Ag2Ga2GeO6 (No. 12) by B3LYP → bulk modulus B 116 GPa
rocksalt SSr by AM05 → average volume per atom 27.2 Å^3/atom [measured: volume 27.27 Å³/atom (diffraction)]
ordered PdGe0.5Si0.5 (No. 26) by DFT (PBEsol) → room-temperature resistivity 14.4 μΩ cm
AsI5Sr4 (No. 12) by rev-vdW-DF2 → hole conductivity effective mass (directional harmonic mean) 0.704 mₑ